compound & symmetry & system & theory & result & experiment \\
\hline
NbSnSe2Te2 & P2/m & on the lattice of NbPtSe2Te2 & rev-vdW-DF2 & mean NN distance 2.685 angstrom; average nearest-neighbor distance at the 6-coordinate Sn site 2.865 angstrom & - \\
Zn3Al2Ge3N8 & Cmm2 & +1.5% biaxial strain in the (001) plane & DFT-PBE & N(E) within ~0.4 eV of E_F 0.022 states/eV per atom & - \\
zinc-blende ZnS & - & - & DFT-PBE & mass density 4.013 g cm⁻³; mean NN distance 2.357 angstrom; lattice parameter a 5.443 angstrom; average nearest-neighbor distance at the 4-coordinate S site 2.357 angstrom & density 4 g/cm³ (sphalerite, natural, 1.18 wt% Fe), a = 5.409 Å (sphalerite (zinc blende)) \\
ZrPtSi & F-43m, no. 216 & constrained to the TiPtSi lattice & GW (G0W0 from PBE) & calculated minimum direct band gap 2.616 eV & - \\